Computed values

| compound | symmetry | case | experiment | functional | remark | result |
|---|---|---|---|---|---|---|
| indium(III) chloride | C2/m, monoclinic | - | formation enthalpy -128.4 kcal/mol (298 K) | MACE-MPA-0 (a learned potential that was trained on PBE), at its own relaxed structure and not DFT's | - | formation enthalpy -1.1 eV atom⁻¹ |
| CZTSe | I-42m, tetragonal | - | volume 22.93 Å³/atom (diffraction) | vdW-DF2 | - | mean atomic volume 26 A^3/atom |
| NaH | Fm-3m | - | volume 14.53 Å³/atom (diffraction) | revPBE | - | mean atomic volume 15 A^3/atom |
| Mn3O4 | I41/amd | - | bulk modulus 132.6 GPa (synchrotron X-ray diffraction to 7.2 GPa) | RPBE | - | bulk modulus B0 99 GPa |
| lacunar spinel GaMo4S8 | F-43m, cubic | - | - | r2SCAN+D4 | - | local spin moment on Mo 0.18 Bohr magnetons |
| zirconium silicon sulfide | P4/nmm, tetragonal | - | - | MS2 | - | compressional wave velocity vp 7.37 km s⁻¹; speed of sound (shear) 4.45 km s⁻¹; θD 569 K |
| CrBr3 | R-3 | - | formation enthalpy -432.6 kJ/mol (298.15 K) | MS2 | - | formation enthalpy -1.0 eV atom⁻¹ |
| strontium nitrate | Pa-3, cubic | - | volume 13.09 Å³/atom (diffraction) | vdW-DF-cx | - | mean atomic volume 13 A^3/atom |
| CsCl-type TlBr | Pm-3m | - | a = 3.97 Å (cubic) | r2SCAN | - | a 3.996 Å |
| palmierite-type barium orthovanadate | - | using the r²SCAN-relaxed structure | optical gap 4.0 eV (rhombohedral, fundamental absorption boundary, optical absorption) | DD-RSH-CAM with spin-orbit coupling | - | theoretical minimum direct band gap 7.38 eV |
| KH3Se2O6 | Pbcn | - | - | PBEsol | - | a 15.985 Å; b 6.263 Å; unit-cell parameter c 6.331 Å |
| LaCoGe3 | I4mm, tetragonal | - | a = 4.351, c = 9.872 Å (tetragonal BaNiSn3 type, 300 K, powder X-ray diffraction) | revTPSS | - | a 4.310 Å; unit-cell parameter c 9.756 Å |
| manganese aluminate spinel | - | - | - | r2SCAN+D4 | - | mean atomic volume 10 A^3/atom |
| α-V2O5 | Pmmn | - | volume 12.80 Å³/atom (292 K, diffraction) | vdW-DF-cx | - | mean atomic volume 13 A^3/atom |
| neodymium aluminate perovskite | R-3c, rhombohedral | - | static permittivity 22.5 | PBE | - | low-frequency dielectric constant 27 |
| rock-salt strontium sulfide | - | - | refractive index 2.107 (B1, at 589 nm) | HSE06+D3 | of the electrons alone, at long wavelengths | refractive index 2.07; birefringence Δn 0.000 |
| YAu2 | I4/mmm, tetragonal | - | - | rev-vdW-DF2 | - | mean atomic volume 21 A^3/atom |
| GdAg2 | I4/mmm, tetragonal | - | a = 3.728, c = 9.296 Å (MoSi2 type, X-ray diffraction) | PBEsol | - | a 3.694 Å; unit-cell parameter c 9.229 Å |
| face-centered cubic platinum | - | - | bulk modulus 280 GPa (polycrystal, annealed, commercial purity) | vdW-DF2 | - | bulk modulus B0 172 GPa |
| MgZn2-type HfAl2 | - | - | - | rVV10 | - | mean atomic volume 17 A^3/atom |
| zinc-blende gallium nitride | F-43m, cubic | - | highest zone-centre phonon 552 cm⁻¹ | HSE06 | without LO-TO splitting | highest Γ-point phonon frequency 550 1/cm |
| calcite (calcium carbonate) | - | - | bulk modulus 73.3 GPa (calcite, 298 K, adiabatic, isotropic average) | PBEsol, Reuss's bound, as under hydrostatic pressure | - | bulk modulus B0 77 GPa |
| MAX-phase Ti2GeC | - | - | - | BEEF-vdW | - | formation enthalpy -0.8 eV atom⁻¹ |
| wurtzite beryllium oxide | P63mc, hexagonal | - | electronic permittivity 2.95 (wurtzite) | LDA | - | electronic dielectric constant 3.10 |